When alpha-Al$_2$O$_3$ (R-3c, #167) is calculated with DFT-PBE, the calculated width of the largest electronic gap close to E$_F$ is 5.793 eV and the calculated HOMO-LUMO gap is 5.793 eV. Measurements on it find a band gap of 8.8 eV.

We ran PBE+D3(BJ) on ordered InSe$_{0.5}$S$_{0.5}$ (P3m1, #156) and found that its cell volume per atom is 28 A^3/atom.